Calculated properties

| Formula | Symmetry | System | experiment | Functional | Remark | Result |
|---|---|---|---|---|---|---|
| GeS2O6 | P2_1/c | C_{O} defect, Wyckoff 4e, fractional coordinates (0.28, 0.17, 0.97), defect formation energy minimized over allowed chemical potentials | - | r2SCAN with HSE06 band edges | - | defect formation energy at the valence band maximum (q = +1) 2.73 eV; defect formation energy at the valence band maximum (q = 0) 5.26 eV; defect formation energy at the valence band maximum (q = -1) 9.24 eV; defect formation energy at the valence band maximum (q = -2) 13.65 eV |
| In2Ag2SeS3 | C2 | (110) surface, top layer Ag, then S and Ag, from the bulk band edges | - | HSE | - | ionization energy 6.28 eV |
| NaRbS | P4/nmm | Na_{i} defect, Δμ at the growth limit of lowest defect ΔHf | - | r2SCAN+rVV10 with HSE06 band edges | - | defect formation energy at the valence band maximum (q = +1) -1.53 eV; defect formation energy at the valence band maximum (q = 0) 1.86 eV |
| cubic double perovskite strontium chromium rhenium oxide | - | - | - | r²SCAN | - | Re–O nearest-neighbor distance 1.95 Å; Cr–O nearest-neighbor distance 1.96 Å; Sr–O nearest-neighbor distance 2.76 Å |
| barium orthovanadate (Ba3V2O8) | R-3m | (0001) surface, top layer Ba, then 3 O | - | r²SCAN | - | surface formation energy 0.56 J m-2 |
| chalcopyrite copper indium sulfide | - | H_{i} defect | - | r2SCAN with HSE06 band edges | further charges may be stable | (+1/-1) CTL above the VBM 1.13 eV; (+1/-1) CTL below the CBM 0.06 eV |
| CdMgTe2 | Pm | (10-1) surface, top layer a half layer of Cd, then 2 Te, from the bulk band edges | - | r2SCAN+rVV10 | - | ionization energy 5.70 eV |
| CuSnF6 | P-1 | (010) surface, ending in F over 2 F | - | r²SCAN | - | magnetic moment within the atomic spheres of the uppermost Cu atoms 0.79 μ_B |
| LaNi2Si2 | I4/mmm | neutral Si vacancy, Si-rich | - | r²SCAN | - | E_f (unrelaxed) 3.01 eV; change in total magnetization 0.0 μ_B |
| Cd3HgSe4 | Pmn2_1 | Se_{Hg} defect, Δμ at the growth limit of lowest defect ΔHf | - | r2SCAN+rVV10 with HSE06 band edges | - | defect formation energy at the valence band maximum (q = +2) 0.90 eV; defect formation energy at the valence band maximum (q = +1) 1.01 eV; defect formation energy at the valence band maximum (q = 0) 1.32 eV; defect formation energy at the valence band maximum (q = -1) 2.75 eV; defect formation energy at the valence band maximum (q = -2) 3.95 eV |
| chromium (Cr) | Im-3m | dilute Mg impurity | - | r²SCAN | it replaces Cr | solution enthalpy referenced to the pure solute element 1.09 eV; solution enthalpy at the solid solubility limit 1.09 eV; ΔV on adding the solute 9.1 Å³ per solute atom |
| Mg6Se5S | C2/m | vanadium substitutional on Mg, Wyckoff 4i, at 0.26 0 0.75 in direct coordinates | - | r2SCAN with HSE06 band edges | - | (+2/+1) CTL above the VBM 0.16 eV; (+2/+1) CTL below the CBM 2.62 eV; (+1/0) CTL above the VBM 1.01 eV; (+1/0) CTL below the CBM 1.77 eV |
| IrFeZnO6 | P-31c | (0001) surface, top layer Zn, then 3 O, from the bulk band edges | - | r²SCAN | - | EA 4.90 eV |
| Ca0.267Y0.733Ge | Cmcm | disordered solid solution | - | r²SCAN | - | ΔHf -0.90 eV per atom |
| gallium nitride (GaN) | - | Zn_{Ga}–Va_{Ga} center | - | HSE | Zn_Ga–v_Ga can rearrange into a lower defect | pairing energy for (Zn_{Ga}-Va_{Ga})′ from Zn_{Ga}′ + Va_{Ga}× (positive = bound) 0.09 eV; pairing energy for (Zn_{Ga}-Va_{Ga})′′ from Zn_{Ga}′ + Va_{Ga}′ (positive = bound) -0.16 eV; pairing energy for (Zn_{Ga}-Va_{Ga})′′′ from Zn_{Ga}′ + Va_{Ga}′′ (positive = bound) -0.53 eV |
| ZnBa2O3 | C2/c | - | volume = 17.36 Å³/atom (diffraction) | r²SCAN | - | cell volume per atom 17.4 Å3/atom |